Computed values

r2SCAN+U gives rhombohedral AlCrO₃ (space group R3̄) a maximum local magnetic moment of 2.41 μ_B, a magnetisation μ0M of 0.00 T and a min(E_non-FM) − EFM of -76 meV per magnetic atom.
r2SCAN gives orthorhombic neodymium chromite (remark: 4f moments left out) a maximum local magnetic moment of 2.34 μ_B, a magnetisation μ0M of 0.00 T and a min(E_non-FM) − EFM of -58 meV per magnetic atom. Experiment gives it an ordered moment of 2.55 μB (for Cr, 4.2 K).
r2SCAN predicts that tetragonal KFeS₂ (potassium dithioferrate) (space group I4̄m2) has a maximum local magnetic moment of 3.43 μ_B, a magnetisation μ0M of 0.00 T and a min(E_non-FM) − EFM of -456.9 meV per magnetic atom. As measured, KFeS2 (C2/c) has an ordered moment of 2.43 μB (powder, for Fe, neutron diffraction).
r2SCAN predicts that tetragonal Mn₅Ni₈Cu₃Ga₄ (space group I4mm) has a maximum local magnetic moment of 3.74 μ_B, a magnetisation μ0M of 1.11 T, an abs(P(EF)) of 6 % and a min(E_non-FM) − EFM of 7 meV per magnetic atom.
r2SCAN gives tetragonal Mn₄Ir₂TlTe₂ (space group I4/mmm) a maximum local magnetic moment of 3.90 μ_B, a magnetisation μ0M of 0.00 T, an abs(P(EF)) of 0.0 % and a min(E_non-FM) − EFM of -249.4 meV per magnetic atom.
PBE gives Heusler Ni2MnSb (space group Fm-3m) a maximum local magnetic moment of 3.55 μ_B, a magnetisation μ0M of 0.83 T, an abs(P(EF)) of 12 % and a min(E_non-FM) − EFM of 44 meV per magnetic atom. Experimentally, Ni2MnSb (Fm-3m) has a saturation moment per atom of 0.8175 μB (low-temperature magnetization).
r2SCAN gives hetaerolite (zinc manganite) a maximum local magnetic moment of 3.23 μ_B, a magnetisation μ0M of 0.00 T and a min(E_non-FM) − EFM of -68 meV per magnetic atom.
r2SCAN predicts that Mn2AsP (space group Pmma) has a maximum local magnetic moment of 3.58 μ_B, a magnetisation μ0M of 1.27 T, an abs(P(EF)) of 12 % and a min(E_non-FM) − EFM of 13.9 meV per magnetic atom.